| compound | space group | system | method | remark | result | experimental value |
|---|---|---|---|---|---|---|
| Rh6KAs4 | P-6m2 | - | DFT-LDA | - | bulk modulus B0 195 GPa | - |
| Ga2Hf6Y4N5 (001) surface | C2/m | - | GGA-PBEsol | - | surface formation energy 1.48 J/m^2 | - |
| Al3Fe5MnW2Ti | I-4m2 | neutral Fe vacancy | r²SCAN | unsure | vacancy-induced Δμ_tot 0.00 μ_B | - |
| Hg4MgS5 | I-4m2 | - | HSE | - | calculated direct gap Eg^dir 0.96 eV | - |
| Rh2Mo2Ti2C2N | P6_3mc | - | r²SCAN | - | G 120 GPa; modulus of elasticity in tension 313 GPa | - |
| Ca4Sr4Ba4H5F19 (01-12) surface | P3m1 | - | r²SCAN | - | surface formation energy 0.46 J/m^2 | - |
| Tl2Hf5B8 | P-6m2 | - | r²SCAN | with most of the surface rearranged | elongation of the Wulff polyhedron 1; Wulff area fraction of the main facet family 83 %; weighted surface energy γ̄ (Wulff shape) 0.62 J/m^2 | - |
| HfNiSi | Pnma | - | r²SCAN | - | formation energy -0.91 eV per atom | - |
| Mg2ZnO3 | Immm | ion: Mn2+, site: Mg | a hybrid's calculation of manganese's light (HSE06 ΔSCF on r²SCAN+U's structure, scaled to measurement) | - | Eem(Mn²⁺) 1.71 eV | - |
| CuTa3Hf2C4N2 (0001) surface | R-3m | - | r²SCAN | - | surface formation energy 1.29 J/m^2 | - |
| Ta2Te | P4/nmm | - | GGA-PBEsol | - | formation energy -0.23 eV per atom | - |
| Ag2Te | Fd-3m | - | r²SCAN+rVV10 | - | formation energy 0.09 eV per atom | Ag2Te (P21/c): formation enthalpy -37.22 kJ/mol, or -0.1286 eV/atom (tabulated standard enthalpy of formation) |
| Pr3KC2Te3 | C222_1 | - | r²SCAN+rVV10 | - | volume per atom 29.5 Å³ per atom | - |
| Lu4CaNaKO8 | P2_1/m | - | r²SCAN | - | density 6.70 g/cm3; formation energy with respect to competing phases 45 meV per atom; atomization energy per atom 6.23 eV per atom | - |
| Lu2BaS4 | Pnma | - | r²SCAN | - | G 39 GPa; modulus of elasticity in tension 98 GPa | - |
| half-Heusler LiCdP | F-43m | - | r²SCAN+rVV10 | - | formation energy -0.56 eV per atom | - |